Computed values

With HSE06, we obtain for KNaFeO5P [No. 11] a volume of 16 Å³ per atom.
Calculations on K2V3O8 [P1] with r²SCAN yield a volume of 16 Å³ per atom.
With HSEsol, we obtain for AgThNSe [P4/nmm] a volume of 19 Å³ per atom.
Calculations on caesium dichlorobromide [No. 62] with r²SCAN+rVV10 yield a volume of 34 Å³ per atom.
With r²SCAN, we obtain for Rh3EuB2 [No. 191] a volume of 13 Å³ per atom. In the lab, it shows a volume of 13.03 Å³/atom (diffraction).
Calculations on BaSiO3 [Pna21] with HSE06 yield a volume of 16 Å³ per atom.
With r²SCAN+rVV10, we obtain for LiC6Br [P-6] a volume of 14 Å³ per atom.
With r²SCAN, we obtain for Zr5Nb11N4 [P4mm] a volume of 16 Å³ per atom.
With r²SCAN, we obtain for ordered Rb0.75Li0.25Sn [No. 4] a volume of 42 Å³ per atom.
With r²SCAN, we obtain for Mn2MgS3 [No. 193] a volume of 17 Å³ per atom.
Calculations on Mg2Co2O8H7 [No. 1] with r²SCAN yield a volume of 8 Å³ per atom.
Calculations on LiBi2O2Br3 [I4/mmm] with r²SCANh yield a volume of 22 Å³ per atom.
With r²SCAN+rVV10, we obtain for TlCdAs [No. 129] a volume of 26 Å³ per atom.
Calculations on MgBe2Nb2S6 [Pc] with r²SCAN yield a volume of 17 Å³ per atom.
With PBE, we obtain for BaCaCdSb2 [Cmc21] a volume of 34 Å³ per atom.
Calculations on CoKF4 [No. 63] with r²SCAN+U yield a volume of 17 Å³ per atom.